Calculated properties

## Cs3Bi2Br9 in P-3m1
RPBE results
formation energy from the elements: -1.28 eV atom⁻¹

## InSb-I
r2SCAN+D4 results
polycrystalline shear modulus G: 22.7 GPa
aggregate Young's modulus: 58.2 GPa
Poisson coefficient ν in the isotropic approximation: 0.284
single-crystal elastic constant C11: 64.9 GPa
single-crystal elastic constant C12: 35.0 GPa
single-crystal elastic constant C13: 35.0 GPa
experiment: shear modulus = 22.1 GPa (isotropic average of measured elastic constants), Young's modulus = 61.9 GPa (zincblende, isotropic polycrystal average), Poisson's ratio = 0.298 (isotropic average of measured elastic constants), C11 = 67.2 GPa (zincblende, 298 K), C12 = 36.7 GPa (ZnS type, single crystal, adiabatic)

## Ru2Si3 in Pbcn
PBE0 results
theoretical direct band gap: 1.75 eV
experiment: band gap = 0.7 eV (orthorhombic, resistivity vs temperature)

## SmBiW2O9 (samarium bismuth tungsten oxide) in Pnma, r2SCAN-optimized structure
B3LYP results
remark: 4f levels left out
theoretical electronic band gap: 4.80 eV

## RbAuI3 in C2/m, on the r2SCAN+rVV10 structure
r2SCAN+rVV10 with independent particles and HSE06's gap, where absorption reaches 1 per μm results
remark: by direct transitions alone, 0.07 eV above the indirect gap
theoretical opt. band gap: 0.94 eV
experiment: band gap = 1.11 eV (distorted double perovskite, monoclinic, powder absorption spectroscopy)

## thortveitite-type Mn2P2O7
HSE06 hybrid DFT results
spin moment of manganese: 4.27 μB

## perovskite KCuF3 in I4/mcm
BLYP results
V/N: 14.8 A^3/atom
experiment: volume = 13.48 Å³/atom (diffraction)

## CdI2-type MgI2 in P-3m1
r2SCAN+D3 results
a-axis length: 4.154 Å
unit cell dimension c: 6.903 Å
experiment: a = 4.14 Å (CdI2 type)

## PbSiO3 in P2/c
AM05 results
theoretical electronic band gap: 3.24 eV

## CsH2PO4 in P21/m
HSE06 hybrid DFT results
single-crystal elastic constant C33: 30.9 GPa
single-crystal elastic constant C44: 10.0 GPa
single-crystal elastic constant C66: 5.6 GPa

## As1 K3 S11 Ta2 in Cc, r2SCAN-optimized structure
G0W0@r2SCAN, plus r2SCAN's shift by spin-orbit coupling results
theoretical electronic band gap: 3.30 eV
experiment: optical gap = 2.21 eV (powder, electronic absorption spectroscopy)

## forsterite (Mg2SiO4) in Pnma, on the r2SCAN structure
G0W0@PBE results
theoretical electronic band gap: 8.00 eV
experiment: band gap = 8.7 eV (forsterite, 300 K, normal-incidence specular reflectance)

## CeOs4P12 in Im-3
B3LYP results
a-axis length: 8.175 Å
experiment: a = 8.075 Å (skutterudite)

## LiTi2O4 spinel
optB88-vdW results
spin moment of titanium: 0.00 μB

## 2H-SnS2 in P-3m1
optB86b-vdW results
remark: without LO-TO splitting
ω_max(Γ): 330 1/cm
experiment: highest zone-centre phonon = 339 cm⁻¹ (single crystal, room-temperature far-infrared reflectivity)

## rock-salt BaS in Fm-3m, on the r2SCAN+rVV10 structure
HSE06 hybrid DFT results
remark: on the structure from r²SCAN+rVV10, of the electrons alone, at long wavelengths
refraction index: 2.07
refractive index anisotropy (Δn): 0.000
experiment: refractive index = 2.155 (at 589 nm, 298 K)

## BaSnS2 in P21/c
r2SCAN+D4 results
V/N: 29.1 A^3/atom
experiment: volume = 28.57 Å³/atom (diffraction)

## ReCl3 (rhenium chloride) in R-3m
rVV10 results
V/N: 25.5 A^3/atom
experiment: volume = 26.13 Å³/atom (diffraction)

## rock-salt TiN in Fm-3m
HSE06 hybrid DFT results
a-axis length: 4.204 Å
experiment: a = 4.246 Å (cubic, 298 K)

## SmCrO3 (samarium chromium oxide) in Pnma
MS2 results
V/N: 11.2 A^3/atom
experiment: SmCrO3 (Pm-3m): volume = 11.50 Å³/atom (diffraction)

## Tl2Hg3Te4 (thallium mercury telluride) in C2/c
r2SCAN meta-GGA results
cohesive energy: 1.88 eV atom⁻¹

## kagome Fe3Sn2
vdW-DF3-opt2 results
longitudinal sound speed: 4.77 km/s
transverse speed of sound: 2.67 km/s
Θ_D: 351 K

## rock-salt NbN
LAK results
V/N: 11.0 A^3/atom
experiment: volume = 10.47 Å³/atom (diffraction)

## kyawthuite (BiSbO4)
r2SCAN meta-GGA results
V/N: 13.1 A^3/atom
experiment: volume = 12.86 Å³/atom (293 K, diffraction)

## xenotime YPO4 in I41/amd
rev-vdW-DF2 results
remark: without LO-TO splitting
ω_max(Γ): 1022 1/cm
experiment: highest zone-centre phonon = 1056 cm⁻¹ (295 K, micro-Raman)

## δ-NbNi3
PET-OMATPES (a learned potential that was trained on r2SCAN), at its own relaxed structure and not DFT's results
V/N: 12.1 A^3/atom
experiment: volume = 12.44 Å³/atom (diffraction)

## Br1 Cd1 Hg1 S1 in Cmmm
BEEF-vdW results
V/N: 30.3 A^3/atom

## rock-salt KI
r2SCAN meta-GGA results
cohesive energy: 2.76 eV atom⁻¹
experiment: cohesive energy = 2.65 eV per atom

## I6 Pb5 S2 in C2/m
HSE06 hybrid DFT results
a-axis length: 14.964 Å
cell parameter along the b axis: 4.487 Å
unit cell dimension c: 14.933 Å
lattice parameter β: 98.81 °
experiment: a = 14.338, b = 4.437, c = 14.552 Å (single crystal, single-crystal X-ray diffraction, on the paper's own axes)

## DyCuGe in P63mc
HSEsol results
Θ_D: 345 K

## perovskite EuTiO3 in Pm-3m
HSE06+D3 results
a-axis length: 3.860 Å
experiment: a = 3.905 Å (cubic perovskite)

## PrAs in Fm-3m
DFT (PBEsol) results
V/N: 27.1 A^3/atom
experiment: volume = 26.96 Å³/atom (diffraction)